Simulation summary

compound & symmetry & case & experimental value & functional & remark & result \\
\hline
wurtzite mercury telluride & P6$_3$mc, no. 186 & ε$_{biax}$ = +2.4% in the (11-20) plane & - & SevenNet-l3i5 (machine-learned potential) & - & lowest zone-center optical phonon frequency (negative if imaginary) 22.80 cm-1 \\
Cu2ZnSnSe4 & I-42m & - & volume 22.93 Å³/atom (diffraction) & DFT-LDA & - & volume 22 Å^3/atom \\
W$_3$MoSe$_6$Te$_2$ & - & two-dimensional crystal, uniaxial strain ε$_{yy}$ = -1%, y in-plane and ⊥ shortest lattice vector & - & DFT (PBEsol) & doubtful & valence band maximum below the vacuum level 4.8 eV \\
Ti & Im-3m & at 2 GPa & Ti (beta, bcc (W type), Im-3m) at ambient pressure: a = 3.307 Å (above 900 C); Ti (β, Im-3m) at ambient pressure: density 4.32 g/cm³ (high-temperature phase, measurement temperature unclear) & DFT (PBE) & - & a 3.229 Å; mass per unit volume 4.722 g/cm³; mean distance to the closest neighbouring atom 2.796 Å \\
Ni$_3$Co$_3$FePd & P4mm, no. 99 & - & - & MACE-MPA-0 (machine-learned potential) & - & bulk modulus B$_0$ 188 GPa \\
güggenite (Cu$_2$MgO$_3$) & - & ε$_{biax}$ = +3% in the (001) plane & - & DFT (PBE) & - & electronic density of states near the Fermi level (within about 0.4 eV) 0.374 states/eV per atom \\
GaIn$_5$Se$_6$ & - & two-dimensional crystal & - & hybrid DFT (HSE06) & - & theoretical bandgap energy 2.5 eV \\
InBNP & P-6m2 & - & - & rVV10 & - & bulk modulus B$_0$ 64 GPa \\
Pt$_3$CoHf$_2$Si$_4$ & C222, no. 21 & - & - & DFT (PBE) & - & magnetic moment per atom 0.1 μB/atom \\
K2MoCl3Br3 & R3m & - & - & MACE-MPA-0 (machine-learned potential) & without LO-TO splitting & maximum zone-center phonon frequency (no LO-TO splitting) 299 cm-1 \\
Sr$_4$CuCoN$_4$ & C2/m & +1% equibiaxial strain in (001) & - & DFT (r2SCAN) & - & distance from Co to its farthest first-shell neighbor 1.671 Å; ε$_⊥$ (normal to the (001) plane) -0.800 % \\
TlCs$_4$F$_5$ & C2/m, no. 12 & - & - & DFT (PBE) & - & mass per unit volume 5.029 g/cm³; mean distance to the closest neighbouring atom 2.953 Å; a 14.14 Å; lattice constant b 4.262 Å; cell length c 10.46 Å; angle β between the conventional lattice vectors a and c 119.5 deg \\